In experiments on Ti2N (P42/mnm), the formation enthalpy is -397.4 kJ/mol, or -1.373 eV/atom (handbook value quoted as experimental).
Q: What does r²SCAN+rVV10 give for anti-rutile Ti2N?
A: The ΔEf is -1.5 eV per atom.

Task: estimate the DFT-r2SCAN result for Zn2TiON2 (space group Cmc21).
Answer: ΔEf -1.2 eV per atom

Task: estimate the r²SCAN+rVV10 result for triclinic AuSeO3Br (space group P-1).
Answer: ΔEf -0.5 eV per atom

Q: What does DFT-r2SCAN give for orthorhombic MgCoNi intermetallic (space group Amm2)?
A: The ΔEf is -0.1 eV per atom.

Task: estimate the DFT-r2SCAN result for trigonal BaIn2Ge2 (barium indium germanide) (space group P-3m1).
Answer: ΔEf -0.4 eV per atom

Task: estimate the DFT-r2SCAN result for monoclinic Tm2PdAs (thulium palladium arsenide) (space group P2_1/m).
Answer: ΔEf -1.2 eV per atom

In experiments on V2B3 (Cmcm), the formation enthalpy is -345.18 kJ/mol (298 K).
Q: What does DFT-r2SCAN give for V2B3 (space group Cmcm)?
A: The ΔEf is -0.8 eV per atom.

Q: What does HSE06+D3 give for orthorhombic Li2BaSnSe4 (lithium barium tin selenide) (space group Ama2)?
A: The ΔEf is -1.4 eV per atom.

Q: What does HSE06+D3 give for Cu2SnSe2S (space group Cmc21)?
A: The ΔEf is -0.4 eV per atom.

Q: What does HSEsol give for Mg2CdO3 (space group P-3m1)?
A: The ΔEf is -2.2 eV per atom.

Q: What does r²SCAN+U give for rhombohedral BaGeF6 (space group R-3m)?
A: The ΔEf is -3.4 eV per atom.

Task: estimate the DFT-r2SCAN result for Ta5GaB2 (space group I4/mcm).
Answer: ΔEf -0.6 eV per atom

Task: estimate the DFT-r2SCAN result for orthorhombic PrScO3 (praseodymium scandium oxide) (space group Pnma).
Answer: ΔEf -3.8 eV per atom

Q: What does DFT-r2SCAN give for monoclinic ZnCu2GeSe2S2 (space group C2)?
A: The ΔEf is -0.5 eV per atom.

Task: estimate the DFT-r2SCAN result for orthorhombic LaGaTe2 (lanthanum gallium telluride) (space group Cmcm).
Answer: ΔEf -1.2 eV per atom

Task: estimate the DFT-r2SCAN result for tetragonal Ru4Ir5 intermetallic (space group I4/mmm).
Answer: ΔEf 0.0 eV per atom